DFT results

We ran r2SCAN meta-GGA on the (11-20) surface of CdHgSe2 (P3m1) (4.4 Å film) and found that its ionization energy is 5.96 eV.
We ran revPBE+D3(BJ) on Ge$_3$Si$_3$N$_8$ (R$\bar{3}$m) and found that its calculated widest gap near the Fermi level is 1.766 eV and its calculated gap between filled and empty levels is 1.766 eV.
We ran LAK on the (101) surface plane of thallium gallium telluride (TlGaTe$_2$) (I4/mcm) (10.5 Å film) and found that its ionization energy is 4.82 eV.
We ran DFT (PBE) on the (001) surface of Mn2Ru3 (Immm) (13.3 Å film) (remark: not the ground state) and found that its net moment is 0.60 μB/atom.
We ran DFT (PBE) on the (010) surface plane of hafnium zirconium nitride (HfZrN$_2$) (C2/m) (8.1 Å film) (remark: doubtful) and found that its density of states within about 0.2 eV of the Fermi level is 0.610 states/eV per atom.
We ran PBE+D3 on the beta-Ga$_2$O$_3$(100) surface (18.2 Å film) (remark: doubtful: it includes the strain energy of another functional's geometry) and found that its surface energy is 0.76 J/m2.
When neutral antisite silicon on the palladium sublattice in cobalt platinum palladium silicide (Co$_2$PtPdSi$_4$) (Pm) (32-atom cell, from the pure elements) is calculated with MACE-MPA-0 (machine-learned potential), the defect formation energy is 1.89 eV.
When In substituting for Mo (site 2 of 2) in MoN (P63/mmc) (1 in 16) is calculated with DFT (PBE), the lattice constant a is 2.869 Å, the lattice constant c is 11.57 Å, the mean distance from the doped site to its 6 nearest neighbours is 2.367 Å and the change in volume per atom is 2.004 %.
When the (11$\bar{2}$0) surface plane of indium gallium antimonide (InGaSb$_2$) (P3m1) (9.1 Å film) is calculated with HSE03, the ionization energy is 5.04 eV.
We ran r2SCAN meta-GGA on MnPdSi (P-62m) and found that its net moment is 1.14 μB/atom.
When the (010) surface plane of tungsten niobium oxide (WNbO$_4$) (Cmmm) (7.0 Å film) is calculated with DFT (PBE), the work function is 5.19 eV.
When the (11$\bar{2}$0) surface plane of gallium aluminum nitride (GaAlN$_2$) (P3m1) (9.4 Å film) is calculated with DFT-LDA, the ionization energy is 6.13 eV.
We ran RPBE on the MgGeO$_3$(100) surface (C2/m) (18.5 Å film) and found that its electron affinity is 5.21 eV.
When the SnGeO$_4$(010) surface (Cmmm) (13.1 Å film) is calculated with DFT (PBE), the electron affinity is 6.41 eV.
We ran r2SCAN+D3(BJ) on indium-site tin (next to 3 As and 1 P) in Ga$_2$In$_2$PAs$_3$ (R3m) (1 in 8) and found that its calculated widest gap near the Fermi level is 0.455 eV and its calculated gap between filled and empty levels is 0.000 eV.
We ran DFT-LDA on the Al$_4$SiO$_8$(001) surface (C2/m) (22.3 Å film) and found that its electron affinity is 4.41 eV.
When FeB-type HfSi is calculated with LAK, the density of states within about 0.4 eV of the Fermi level is 0.239 states/eV per atom.
We ran MS2 on a neutral native boron interstitial in zirconium niobium boride (ZrNb$_3$B$_8$) (P6/mmm) (24-atom cell, from the pure elements) (remark: doubtful: it includes the strain energy of another functional's geometry) and found that its defect formation energy is 6.52 eV.
When a neutral rhenium vacancy defect (site 2 of 2) in tungsten rhenium boride (WRe$_3$B$_8$) (Cm) (24-atom cell) is calculated with DFT (PBEsol), the density of states within about 0.4 eV of the Fermi level is 0.280 states/eV per atom.
When tungsten molybdenum silicide (W$_2$MoSi$_6$) (Fmmm) is calculated with PET-MAD-S 1.6 (machine-learned potential), the volume is 13.3 Å³/atom.
We ran DFT-LDA on the (001) surface of TiW2 (Fmmm) (6.7 Å film) and found that its density of states within about 0.2 eV of the Fermi level is 1.024 states/eV per atom.
When the V$_2$CSi(11$\bar{2}$0) surface (R$\bar{3}$m) (5.7 Å film) is calculated with DFT (PBEsol), the surface energy is 2.64 J/m2.
When In3GaSe4 (Cm) is calculated with PBEsol+D3(BJ) (remark: doubtful: it includes the strain energy of another functional's geometry), the energy of formation is -0.43 eV/atom.
We ran PET-MAD-S 1.6 (machine-learned potential) on yttrium scandium aluminum nitride (YSc$_2$AlN$_4$) (R3m) and found that its shear modulus (Hill average) is 134.8 GPa, its Young's modulus (Hill average) is 327.4 GPa, its elastic constant C11 is 373.0 GPa, its elastic constant C12 is 116.4 GPa, its elastic constant C13 is 78.87 GPa and its elastic constant C33 is 425.7 GPa.
When sulfur-site bromine in Zr$_2$O$_2$TeS (P2$_1$) (1 in 4) is calculated with DFT (PBE), the lattice constant a is 5.946 Å, the lattice constant b is 5.929 Å, the lattice constant c is 5.970 Å, the mean distance from the doped site to its nearest neighbour is 2.757 Å and the change in volume per atom is 1.051 %.
When HfSnSiGeO8 (I-4m2) is calculated with MS2 (remark: doubtful: it includes the strain energy of another functional's geometry), the energy of formation is -2.36 eV/atom.
When Al6P4SbAs (Cm) is calculated with HSE06@PBE, the calculated band gap is 1.75 eV.
When the (001) surface plane of barium iridium oxide (Ba$_2$IrO$_4$) (I4/mmm) (19.6 Å film) is calculated with optB88-vdW, the density of states within about 0.2 eV of the Fermi level is 0.472 states/eV per atom.
When a neutral Zr vacancy in Hf3Zr2N5 (R-3m) (30-atom cell, from the pure elements) is calculated with r2SCAN+SOC (remark: doubtful: it includes the strain energy of another functional's geometry), the defect formation energy is 2.44 eV.
We ran r2SCAN meta-GGA on the (11$\bar{2}$0) surface plane of Ru-Rh-Co compound Ru$_2$RhCo$_2$ (R3m) (7.8 Å film) and found that its density of states within about 0.2 eV of the Fermi level is 1.198 states/eV per atom, its spin polarisation near the Fermi level is -6.87 % and its largest spin moment on one atom is 2.070 μB.
We ran DFT (PBEsol) on LiNbO3-type TaLiO$_3$ and found that its shear modulus (Hill average) is 88.72 GPa, its Young's modulus (Hill average) is 216.3 GPa, its elastic constant C11 is 230.5 GPa, its elastic constant C12 is 51.00 GPa, its elastic constant C13 is 82.46 GPa and its elastic constant C33 is 271.4 GPa. When it is measured, the shear modulus is 92.02 GPa (trigonal, 298 K, Hill average of single-crystal elastic constants), the Young's modulus is 200 GPa (approximate value), the C11 is 233.3 GPa (296 K, ultrasonic velocities), the C12 is 47 GPa (single crystal, 298 K, constant field), the C13 is 80 GPa (trigonal, single crystal, 293 K, ultrasonic) and the C33 is 276 GPa (298 K).
We ran DFT (PBEsol) on GaInNAs (P3m1) and found that its lattice constant a is 3.716 Å and its lattice constant c is 12.63 Å.